DFT results

When the (331) surface of Mg2RhAg (space group Fm-3m) is calculated with PBEsol, the work function is 4.00 eV.
We ran r2SCAN+rVV10 on ordered IrSb2.25As0.75 (space group No. 146) and found that its volume is 23.5 Å³ per atom.
When BaIr4Be4 (space group P42/n) is calculated with r2SCAN, the density is 11.69 g/cm³, the energy above competing phases is 165 meV/atom, the cohesive energy is 5.45 eV/atom and the states at Fermi level is 0.53 per eV per atom.
When CsAgIn2Te4 (space group No. 15) is calculated with r2SCAN+rVV10, the calculated band gap is 1.24 eV.
We ran r2SCAN with the gap of HSE06, with independent particles on Ba2MgTe3 (space group No. 62) and found that its film's extinction coefficient k at 532 nm is 0.00 and its film's refractive index n at 532 nm is 2.65.
We ran r2SCAN+rVV10 on ordered InAs0.5P0.5 (space group No. 115) and found that its volume is 26.8 Å³ per atom.
When CdTiO3 (orthorhombic, Pnma) is measured, the density is 6.5 g/cm³ (298 K). When CdTiO3 (Pnma) is measured, the band gap is 2.8 eV (powder, diffuse reflectance). We ran r2SCANh on CdTiO3 (space group No. 26) and found that its calculated least direct gap is 3.71 eV, its calculated band gap with spin-orbit coupling is 3.70 eV, its density is 6.33 g/cm³ and its energy above competing phases is 27 meV/atom.
When Hf2InP (space group No. 194) is calculated with r2SCAN, the volume is 20.6 Å³ per atom.
When CuCl2 (space group No. 61) is calculated with r2SCAN, the highest vibration at Γ, without the longitudinal shift is 307 cm⁻¹, the share of the strongest infrared line in the strength of all is 42 %, the strength of the strongest infrared line is 109 km/mol per formula unit, the strength per volume of all the infrared lines is 3.91 km/mol per Å³ and the frequency of the strongest infrared line is 249 cm⁻¹.
When NaTiS2(10-11) (space group No. 194) is calculated with r2SCAN, the surface energy is 0.53 J/m².
When Y2O2Se (space group No. 194) (temperature: 300) is calculated with Boltzmann equation in r2SCAN+rVV10, the mean lattice thermal conductivity in r2SCAN with dispersion forces at 300 K is 16.3 W/(m K), the lattice thermal conductivity in its worst direction at 300 K by the Boltzmann equation in r2SCAN is 13.07 W/(m K), the ratio of the best direction's lattice thermal conductivity to the worst's at 300 K by the Boltzmann equation in r2SCAN is 1.37, the mean width of the phonons, as a share of their frequency, at 300 K by the Boltzmann equation in r2SCAN is 0.98 % and the share of the lattice thermal conductivity that is tunnelling between modes at 300 K by the Boltzmann equation in r2SCAN is 1.10 %.
When AsTeSe4 (space group No. 12) is calculated with r2SCAN+D4, the bulk modulus is 34 GPa.